crystal & space group & system & method & remark & result & experiment \\
\hline
pyrochlore Y$_2$Mn$_2$O$_7$ & - & - & DFT-HSE06 & - & calculated least direct gap 2.76 eV & - \\
VS$_3$ & P2$_1$/m & - & DFT-HSE06 & - & calculated least direct gap 1.84 eV & - \\
CuIn3Se5 & P1 & - & DFT-HSE06 & - & calculated least direct gap 1.19 eV; calculated band gap with spin-orbit coupling 1.12 eV & CuIn3Se5 (phase not stated): band gap = 1.23 eV \\
K$_4$SiO$_4$ & P2$_1$/c & - & DFT-HSE06 & - & calculated least direct gap 4.86 eV & - \\
Mg2HgSe3 & Cmc21 & - & DFT-HSE06 & - & calculated least direct gap 2.34 eV; calculated band gap with spin-orbit coupling 2.22 eV & - \\
Ba$_3$P$_6$O$_6$N$_8$ & P-3 & - & DFT-HSE06 & - & calculated least direct gap 6.11 eV; density 4.42 g/cm³; energy above competing phases -57 meV/atom & - \\
ZrP$_2$S$_7$ & Fddd & - & DFT-HSE06 & - & calculated least direct gap 2.54 eV & - \\
SrAlSnH & P3m1 & - & DFT-HSE06 & - & calculated least direct gap 1.65 eV & - \\
chalcopyrite CuAlSe2 & I-42d & - & r2SCAN+rVV10 & - & calculated least direct gap 1.52 eV & band gap = 2.67 eV (chalcopyrite) \\
AgCuIn$_2$S$_4$ & I-4 & - & DFT-HSE06 & - & calculated least direct gap 1.25 eV; calculated band gap with spin-orbit coupling 1.24 eV & - \\
CsZnP & P6$_3$/mmc & - & DFT-HSE06 & - & calculated least direct gap 1.41 eV & - \\
Cd4BeSe5 & I-4 & - & DFT-HSE06 & - & calculated least direct gap 1.92 eV; calculated band gap with spin-orbit coupling 1.78 eV; density 5.44 g/cm³; energy above competing phases 23 meV/atom & - \\
CuTaO3 & C2/m & - & DFT-HSE06 & - & calculated least direct gap 3.05 eV; calculated band gap with spin-orbit coupling 2.95 eV; density 6.87 g/cm³; energy above competing phases 8 meV/atom & CuTaO3 (R-3c): band gap = 2.23 eV (powder, diffuse reflectance) \\
CaAl$_2$O$_4$ & P2$_1$/c & - & DFT-HSE06 & - & calculated least direct gap 6.35 eV & - \\
SrCaSi & Pnma & - & DFT-HSE06 & - & calculated least direct gap 0.86 eV & - \\
Pr$_2$(CN$_2$)NBr & Cmmm & - & DFT-HSE06 & 4f levels left out & calculated least direct gap 3.21 eV; calculated band gap with spin-orbit coupling 2.43 eV & - \\
Na4AlSnSi2O8(PO4) & Cc & no spin & DFT-r2SCAN & - & calculated least direct gap 4.39 eV & - \\
Be$_2$GeSiP$_4$ & I-4 & - & DFT-HSE06 & - & calculated least direct gap 1.91 eV; calculated band gap with spin-orbit coupling 1.54 eV & - \\
V$_2$SiO$_4$ & Pnma & - & DFT-HSE06 & - & calculated least direct gap 3.13 eV & - \\
CsMgAlF$_6$ & Imma & - & DFT-HSE06 & - & calculated least direct gap 9.61 eV & - \\
β-ZrNCl & - & - & r2SCAN+rVV10 & - & calculated least direct gap 2.43 eV & smallest direct gap = 3.4 eV (at an unstated temperature, by optical absorption) \\
monoclinic tridymite (SiO$_2$) & Cc & - & DFT-HSE06 & - & calculated least direct gap 7.52 eV & SiO2 (P42/mnm): optical gap = 8.75 eV (single crystal, 290 K, optical absorption threshold) \\
Nd$_2$MnGaO$_6$ & P2$_1$/c & - & DFT-r2SCAN & 4f levels left out & calculated least direct gap 0.93 eV & - \\
CuCd$_2$InS$_4$ & I-42m & - & r2SCAN+rVV10 & - & calculated least direct gap 0.61 eV & - \\
Pb2TeS & R-3m & - & DFT-HSE06 & - & calculated least direct gap 0.99 eV & - \\
HoAgSeS & P3m1 & - & DFT-HSE06 & 4f levels left out & calculated least direct gap 2.94 eV & - \\
åkermanite-type Ba$_2$MnGe$_2$O$_7$ & - & - & DFT-HSE06 & - & calculated least direct gap 3.59 eV; density 4.85 g/cm³; energy above competing phases -21 meV/atom & - \\
In$_2$AsP & P-4m2 & - & DFT-r2SCAN & - & calculated least direct gap 0.52 eV & - \\
Cd$_5$Al$_2$Te$_8$ & I-4m2 & - & DFT-HSE06 & - & calculated least direct gap 1.97 eV; calculated band gap with spin-orbit coupling 1.69 eV & - \\
orthorhombic ErCrO$_3$ & - & - & DFT-HSE06 & 4f levels left out & calculated least direct gap 4.52 eV & band gap = 3.28 eV (powder, UV-Vis diffuse reflectance) \\
CaHg$_3$Te$_4$ & P-43m & - & DFT-HSE06 & - & calculated least direct gap 0.82 eV & - \\
YInTe$_3$ & Cmc2$_1$ & - & DFT-HSE06 & - & calculated least direct gap 1.44 eV & - \\